DFT results

Compound, Symmetry, System, expt., Functional, Remark, Result
Sc3ZrPd12, "P4/mmm, no. 123", "Ta_{Sc} defect (site 2 of 2), sublattice concentration 1/6", -, r²SCAN, -, density of states within about 0.4 eV of the Fermi energy 0.349 states/eV per atom
Ca4PBr5, "C2/m, no. 12", "(010) surface plane, film thickness 6.2 Å", -, r²SCAN+SOC, -, E_vac − E_CBM 2.64 eV
HfZr2S6, P-31m, "sheet, 2 layers", -, HSE06+D3, -, E_vac − E_VBM 7.05 eV
alpha-Li2IrO3, C2/m, "(010) surface, 4.2 Å film", -, HSE, doubtful: this k-mesh is coarse for a metal, work function 4.64 eV
Fe2CoPd3Ni2, "R3m, no. 160", "Li_{Ni} defect (next to 3 Fe, 6 Ni and 3 Pd), 12.5% Li substitution", -, GGA-PBEsol, -, density of states within about 0.4 eV of the Fermi energy 1.041 states/eV per atom; spin polarization around the Fermi energy -52.58 %; M_tot per cell 37.08 Bohr magnetons; largest atomic spin magnetic moment 2.833 Bohr magnetons
RuCo2Ni, P-6m2, -, -, LDA, -, calculated bandgap 0.00 eV
CrNi5, "P-62m, no. 189", "Mn_{Ni} defect (next to 3 Cr and 9 Ni), sublattice concentration 1/30", -, r²SCAN, -, a 4.321 angstrom; unit-cell parameter c 4.082 angstrom; mean distance between the dopant and its 12 nearest neighbours 2.511 angstrom; change in average atomic volume 0.927 %
MgHfPt2As2, I-42d, -, -, GGA-PBEsol, -, density of states within about 0.4 eV of the Fermi energy 0.101 states/eV per atom
TiTaCo3Cu, "R3m, no. 160", "Ti_{Ta} (q = 0) defect, 24-atom supercell", -, optPBE-vdW, -, density of states within about 0.4 eV of the Fermi energy 1.372 states/eV per atom
K3NaP2O6F2, "P-3m1, no. 164", -, "a = 5.761, c = 7.374 Å (diffraction)", r²SCAN, -, a 5.731 angstrom; unit-cell parameter c 7.352 angstrom
Ti3MoCo2, "P4/mmm, no. 123", "(101) surface plane, film thickness 11.4 Å", -, GGA-PBEsol, -, surface energy σ 2.77 J/m^2
Li4Ba2Cd4Si3Ge, "Cm, no. 8", -, -, PET-OMat-S (machine-learned potential), -, mean atomic volume 22.8 Å³/atom